formula; space group; system; functional; remark; result; experiment
RbMgPO4; Pna21; -; TASK; -; theoretical bandgap energy 7.72 eV; -
La3CI5; P-1; -; r²SCAN+rVV10; -; "crystal density 5.22 g/cm3; E_hull (compound itself excluded from the hull) 2 meV atom⁻¹; E_coh 4.60 eV/atom"; -
Mg3V2O8; Cmce; -; Boltzmann equation in r²SCAN; -; "ratio of coherence conductivity κ_c to total lattice thermal conductivity κ_L at 300 K (BTE with the r2SCAN functional) 6.00 %; lattice thermal conductivity anisotropy ratio κ_max/κ_min at 300 K (BTE, r2SCAN) 1.22; minimum over directions of the lattice thermal conductivity κ_l at 300 K from r2SCAN Boltzmann transport 8.66 W/m-K; average relative linewidth ⟨Γ/ω⟩ at 300 K from the r2SCAN phonon Boltzmann equation 1.40 %; orientationally averaged κ_lat at 300 K from r2SCAN 9.52 W/m-K"; -
SnGeTe2; Pm; -; r²SCAN+rVV10; -; "r2SCAN-BTE κ_l ∥ a at 300 K 2.19 W/m-K; lattice thermal conductivity along the b axis at 300 K (BTE, r2SCAN) 2.93 W/m-K; lattice thermal conductivity along the c axis at 300 K (BTE, r2SCAN) 2.19 W/m-K; cutoff MFP giving half of the total lattice thermal conductivity at 300 K by the BTE with the r2SCAN meta-GGA 8.8 nm; Tr(κ_L)/3 of the isotopically pure material at 300 K (BTE, r2SCAN functional) 2.47 W/m-K; 4-phonon to total scattering rate ratio for heat-carrying modes (phonon BTE, r2SCAN, 300 K) 13.1 %"; -
ordered Sr0.75Ca0.25O; Cmmm; -; DFT-r2SCAN; -; "shear modulus μ 63 GPa; Young's modulus E 156 GPa"; -
SrRh2As2; I4/mmm; (103) surface; DFT-r2SCAN; -; E_surf 0.69 J m-2; -
Cd(OH)Cl; P63mc; -; r²SCAN+D4; -; bulk modulus B 48 GPa; -
MnFe2Co3; P4/mmm; -; revTPSS; -; theoretical bandgap energy 0.00 eV; -
ordered ScIn0.75Al0.25; P4/mmm; -; DFT (LDA); -; magnetic moment 0.00 Bohr magnetons per atom; -
HfTi4Se10; C2/m; -; r²SCAN+D4; -; "shear modulus μ 23 GPa; Young's modulus E 56 GPa"; -
Mn12Fe17; I-43m; -; DFT-r2SCAN; -; formation enthalpy 0.18 eV/atom; -
Y3WO7; Cmcm; -; r²SCAN+U+rVV10, with HSE06's ε∞; -; "maximum zone-center phonon frequency with LO-TO splitting 841 cm^-1; combined spectral width of the hyperbolic regions 397 cm^-1"; -
KIrSe2; P-3m1; -; DFT-r2SCAN; -; "crystal density 6.97 g/cm3; E_hull (compound itself excluded from the hull) -17 meV atom⁻¹; E_coh 4.03 eV/atom"; -
Na2LiInP2; Ibam; -; DFT-HSE06; -; formation enthalpy -0.53 eV/atom; -
LiHf3Te6; P-3m1; -; DFT-PBEsol; -; electrical resistivity of a square nanowire 8 nm wide at 300 K 71.7 μΩ-cm; -
Ti3CrAl2; Cmmm; -; DFT-r2SCAN; -; bulk modulus B 139 GPa; -
MnGaGe; P4/nmm; -; DFT-r2SCAN; -; "average interband ε_2 from 800 to 2500 nm 29.2; average C_abs/V of a small sphere in water (λ = 700–1350 nm) 4.6 μm² per μm³; average C_abs/V of a small sphere in water (λ = 400–700 nm) 12.0 μm² per μm³"; -
Ba2La2O5; Pbam; -; DFT-r2SCAN; -; volume 20.2 A^3/atom; -
V5O12; P21/c; -; HSE06, on the structure from r²SCAN+U, of the electrons alone, at long wavelengths; -; "birefringence 0.133; optical refractive index 2.241"; -
Ta4GeB(110) slab; P4/mcc; -; DFT-r2SCAN; -; E_surf 2.89 J m-2; -
Cs2Al2As2O7; Imm2; -; DFT-HSE06; -; theoretical smallest direct band-gap energy E_g,dir 4.96 eV; -
AgGaSeS; Cc; -; r²SCAN+rVV10; -; magnetic moment 0.00 Bohr magnetons per atom; -
Sr-åkermanite (Sr2MgSi2O7); -; -; DFT-HSE06; -; theoretical bandgap energy 6.38 eV; optical gap = 7.0 eV (roughly, between 10 K and room temperature, from the excitation spectra of Eu²⁺)
Ho2TeSe2; Fddd; -; DFT-HSE06; -; "crystal density 6.67 g/cm3; E_hull (compound itself excluded from the hull) 5 meV atom⁻¹"; -
BiRuTe; P21/c; -; r²SCAN+rVV10; -; lattice thermal conductivity along the most conductive direction at 300 K (BTE, r2SCAN) 12.58 W/m-K; -
ordered Mg0.75Cd0.25Se(331) slab; P-43m; -; r²SCAN+rVV10; -; E_surf 0.74 J m-2; -
ScHf3; P63/mmc; (10-11) surface; DFT-r2SCAN; -; E_surf 1.97 J m-2; -
enargite-type Cu3PS4; -; -; DFT-HSE06; -; magnetic moment 0.00 Bohr magnetons per atom; -
CeNi4Zn8; I4/mmm; -; DFT-r2SCAN; -; magnetic moment 0.00 Bohr magnetons per atom; -
Na3Lu(PO4)2; Pnnm; -; r²SCAN0; without LO-TO splitting; highest-frequency Γ mode without LO–TO splitting 1226 cm^-1; -
modified spinel Mg2SiO4; -; -; DFT-r2SCAN; -; "lattice thermal conductivity along the most conductive direction at 300 K (BTE, r2SCAN) 24.45 W/m-K; relative increase in r²SCAN κ_lat at T = 300 K on removing phonon-isotope scattering 1.96 %"; -
Li2SiO3; Cmc21; -; G0W0@r²SCAN, before the exciton; -; theoretical G0W0 band gap without excitonic effects 8.98 eV; -